[r2SCAN] Mg7TiNbO6N3 (P3m1, trigonal): atomic volume = 9.6 A^3/atom
[r2SCAN] BP3O6N2 (C2, monoclinic): atomic volume = 11.5 A^3/atom
[r2SCAN+rVV10] Mg4ReRu3B16 (Pm, monoclinic): atomic volume = 9.4 A^3/atom
[r2SCAN] Al5GeO2N5 (P63mc): atomic volume = 10.1 A^3/atom
[r2SCAN+rVV10] Cs2Ag2Cu2TaVTe8 (P21, monoclinic): atomic volume = 32.7 A^3/atom
[optB86b-vdW] (NH4)2BiTeF3 (P3m1, trigonal): atomic volume = 13.1 A^3/atom
[r2SCAN+U+rVV10] V2O5 (P21/m, monoclinic), NSP calculation: atomic volume = 12.2 A^3/atom; vs experimental value: V2O5 (Pmmn): volume 12.65 Å³/atom (diffraction)
[r2SCANh] MgAlON (I41md, tetragonal): atomic volume = 8.8 A^3/atom